{"compound": "tungsten tetraboride", "space_group": "P6_3/mmc, #194", "method": "B3LYP", "G_iso [GPa]": 202, "isotropic Young's modulus [GPa]": 493, "isotropic Poisson ratio ν": 0.220, "elastic stiffness constant C11 [GPa]": 551, "elastic stiffness constant C12 [GPa]": 114, "elastic stiffness constant C13 [GPa]": 100}
{"compound": "LiAl(PO4)(OH)", "space_group": "P-1", "method": "revPBE+D3", "formation energy [eV/atom]": -2.31}
{"compound": "rock-salt samarium monotelluride", "system": "valence configuration includes 4f", "method": "HSEsol", "net magnetic moment μ [μB per atom]": 3.00}
{"compound": "Mn2ZnAs2", "space_group": "P-3m1", "system": "on the r2SCAN structure", "method": "HLE17", "calculated E_g (direct) [eV]": 0.92}
{"compound": "pyrochlore neodymium zirconate", "method": "HSE06+D3", "remark": "4f levels left out", "calculated band gap [eV]": 5.19}
{"compound": "holmium orthovanadate", "space_group": "I4_1/amd, #141", "method": "LAK", "elastic stiffness constant C33 [GPa]": 312, "elastic stiffness constant C44 [GPa]": 47.9, "elastic stiffness constant C66 [GPa]": 21.0, "observed": "C33 = 310.5 GPa, C44 = 48.5 GPa, C66 = 16.1 GPa"}
{"compound": "strontium hydroxide", "space_group": "Pnma, #62", "method": "revTPSS", "cell volume per atom [Å³/atom]": 11.8}
{"compound": "FeAl", "space_group": "Pm-3m", "method": "BEEF-vdW", "G_iso [GPa]": 97.6, "isotropic Young's modulus [GPa]": 235, "isotropic Poisson ratio ν": 0.205, "observed": "Young's modulus = 260 GPa"}
{"compound": "Ca2AlNbO6", "space_group": "P21/c", "method": "HSE06+D3", "cell volume per atom [Å³/atom]": 10.7}
{"compound": "3R-silver indium oxide", "method": "PBE0", "calculated E_g (direct) [eV]": 3.26, "observed": "smallest direct gap = 3.0 eV (3-layer polytype, powder, diffuse reflectance)"}
{"compound": "L21 Pd2ZrIn", "method": "r2SCAN+rVV10", "cell length a [Å]": 6.555, "observed": "a = 6.553 Å (polycrystal, powder X-ray diffraction)"}
{"compound": "Pb5Ge3O11", "space_group": "P3", "method": "optB88-vdW", "cell length a [Å]": 10.308, "cell length c [Å]": 10.783, "observed": "a = 10.229, c = 10.663 Å (298 K, diffraction)"}